Calculated properties

compound	space group	case	theory	remark	calculated minimum direct band gap [eV]	experimental value
Sb2S3	C2/m	-	HSE06@PBE	-	1.420	Sb2S3 (Pnma): smallest direct gap = 1.72 eV (single crystal, optical absorption)
InSc2BN4	Cm	(010)-oriented surface, 3.4 Å film	HSEsol	doubtful: the cells may differ in a second way, such as a distortion that only some of them made, so their differences needn't come from the stated change	2.955	-
Sc3InAlN5	Imm2	(010) surface, 9.0 Å film	HSE06 hybrid DFT	-	2.094	-
Al2O3	-	(0001)-cut slab, about 11 Å thick	HSE06@PBE	-	6.565	-
matlockite (PbFCl)	P4/nmm	-	HSE06@PBE	-	4.526	band gap = 5.2 eV (single crystal, reflection spectroscopy)
wurtzite CdSe	P63mc	(10-10) surface, 11.4 Å film	GGA-PBE	-	1.134	bulk CdSe (P63mc): band gap = 1.7 eV (300 K)
BeMgO2	P3m1	(11-20)-oriented surface, 4.5 Å film	HSE06@PBE	-	4.903	-
Ga2GeSiO7	Cm	(010)-oriented surface, 12.2 Å film	HSE06@PBE	-	3.704	-